Compound & Symmetry & System & Theory & Remark & Result & measured \\
\hline
nickel monoaluminide & C2/m & - & MEAM (force field) & doubtful: it relaxed to a cell whose proportions differ from the given one's by over 8% & E − E(CsCl-type) 130.6 meV per atom & - \\
Ti$_2$YS & R3m & - & r2SCAN meta-GGA & - & formation energy from the elements -0.7 eV/atom & - \\
ordered Ga$_{0.5}$Al$_{0.5}$BN$_2$ & Cm & - & DFT (PBEsol) & - & min. optical phonon freq. at Γ (imag. as negative) 191.8 cm⁻¹; direction-averaged optical dielectric constant 5.173; directionally averaged long-wavelength refractive index 2.275 & - \\
MoPt2-type VNi$_2$ & - & - & r2SCAN meta-GGA & - & average volume per atom 11 Å3/atom & volume = 11.57 Å³/atom (diffraction) \\
Al2Se2ClBr & Cm & - & PET-OMAD-S+D3(BJ) (machine-learned potential) & doubtful: it relaxed to a cell whose proportions differ from the given one's by over 8%; without LO-TO splitting & highest Γ-point phonon frequency 472 cm⁻¹ & - \\
CaBe$_2$P$_2$ & P$\bar{3}$m1 & - & r2SCAN meta-GGA & - & mass density 2.482 g/cm^3; mean distance to the closest neighbouring atom 2.360 Å; cell parameter a 3.745 Å; c lattice constant 6.612 Å; mean distance between the calcium site and the 6 closest atoms 2.866 Å & a = 3.76, c = 6.641 Å (Guinier X-ray powder diffraction) \\
BaAl2PbO6 & R-3 & - & HISS & - & min. optical phonon freq. at Γ (imag. as negative) 72.41 cm⁻¹ & - \\
Ga$_5$AgS$_8$ & F$\bar{4}$3m & - & DFT (PBEsol) & - & average volume per atom 19 Å3/atom & - \\
Nb$_5$Cu & P4/mmm & - & HSE06 hybrid DFT & - & average volume per atom 17 Å3/atom & - \\
ordered LaSe$_{0.25}$S$_{0.75}$At & Cm & - & HSE06+D3(BJ) & - & average volume per atom 35 Å3/atom & - \\
Te$_2$Se & P6$_3$mc & +3% uniaxial strain along [1-100], other dimensions held & HSE06+D3 & - & min. optical phonon freq. at Γ (imag. as negative) 12.61 cm⁻¹ & - \\
PbB$_2$SiO$_6$ & R$\bar{3}$ & on the lattice of PbB2GeO6 & r2SCAN meta-GGA & without LO-TO splitting & highest Γ-point phonon frequency 1200 cm⁻¹ & - \\
LiNbO3-type ZnSnO3 & R3c & - & r²SCAN+D3(BJ)-ATM & - & min. optical phonon freq. at Γ (imag. as negative) 111.9 cm⁻¹; direction-averaged optical dielectric constant 4.304; directionally averaged long-wavelength refractive index 2.075 & - \\
Ta$_4$Mo$_3$Pt & Pmmm & - & r2SCAN meta-GGA & - & average volume per atom 17 Å3/atom & - \\
YAg$_2$Ga$_2$ & Fmmm & - & r2SCAN meta-GGA & - & cell parameter a 6.034 Å; b lattice parameter 6.030 Å; c lattice constant 10.75 Å; mass density 7.543 g/cm^3; mean distance to the closest neighbouring atom 2.647 Å; average nearest-neighbor distance around Ga (CN = 5) 2.560 Å & - \\
Ni2In & Fd-3m & - & PBEsol+SOC & - & DOS within ~0.2 eV of E$_F$ 1.300 states/eV per atom & - \\
Nb$_{11}$Os & Immm & at 3 GPa & MACE-MPA-0 (machine-learned potential) & without LO-TO splitting & highest Γ-point phonon frequency 238 cm⁻¹ & - \\
La$_2$CrNiO$_6$ & R$\bar{3}$ & - & r2SCAN meta-GGA & - & average volume per atom 12 Å3/atom & - \\
BaMoRuAs$_2$ & I$\bar{4}$m2 & - & mBEEF & - & average volume per atom 22 Å3/atom & - \\
CoAlSi & P21/m & at 3 GPa & DFT-LDA & - & min. optical phonon freq. at Γ (imag. as negative) 188.3 cm⁻¹ & - \\
SrMgCu$_2$Hg$_2$ & P$\bar{3}$m1 & - & PET-OMAD-S (machine-learned potential) & - & elastic stiffness constant C$_{44}$ 19.00 GPa; ν (Hill average) 0.329; v$_L$ (polycrystal) 3.179 km s⁻¹; shear sound speed (polycrystalline) 1.604 km s⁻¹; Debye temperature from elastic constants 194.3 K & - \\
VNb$_4$ & R$\bar{3}$m & on the lattice of VMo4 & r2SCAN meta-GGA & - & mean distance to the closest neighbouring atom 2.676 Å; mean distance between the niobium site and the 8 closest atoms 2.702 Å & - \\
HgN$_2$ & C2/m & - & r2SCAN meta-GGA & - & formation energy from the elements 0.1 eV/atom & - \\
TiAs2O6F2 & P-3m1 & - & rVV10 & - & min. optical phonon freq. at Γ (imag. as negative) -90.04 cm⁻¹ & - \\
NaAlPoTe & Ima2 & - & r2SCAN meta-GGA & - & electron effective mass 0.29 m_0 & - \\
ordered Ba$_{0.5}$Ca$_{0.5}$As & P$\bar{6}$m2 & -2% uniaxial strain along [1-100] & DFT (PBEsol) & without LO-TO splitting & highest Γ-point phonon frequency 223 cm⁻¹ & - \\
strontium orthostannate & Cmce & -3% biaxial strain in the (100) plane, other dimensions held & MACE-MPA-0+D3(BJ) (machine-learned potential) & - & E$_{strained}$ − E$_{unstrained}$ 27.52 meV per atom; direction-averaged in-plane stress σ$_{ip}$ (positive for tension) -10.57 GPa & - \\
SnGeSiO$_6$ & P312 & - & r2SCAN meta-GGA & without LO-TO splitting & highest Γ-point phonon frequency 785 cm⁻¹ & - \\
PdNi2InSb & P3m1 & at 2.5 GPa & HSE06 hybrid DFT & - & average volume per atom 16 Å3/atom & - \\
ZrNbRu2 & Fm-3m & - & AM05 & - & formation energy from the elements -0.4 eV/atom & - \\
Hf$_2$ZrIn$_9$ & Fmmm & - & DFT (PBEsol) & - & formation energy from the elements -0.2 eV/atom & - \\
Li3Ti3Ir3Sn2Si & Imm2 & - & PET-OMat-S (machine-learned potential) & - & G$_{Hill}$ 71.40 GPa; VRH-averaged elastic modulus E 184.1 GPa; frequency of the highest optical mode at Γ in the computed cell 457.9 cm⁻¹; enthalpy of mixing ΔH$_{mix}$ from the F$\bar{4}$3m end members LiTiIrSn and LiTiIrSi 6.196 meV per atom; ν (Hill average) 0.289; v$_L$ (polycrystal) 5.087 km s⁻¹ & - \\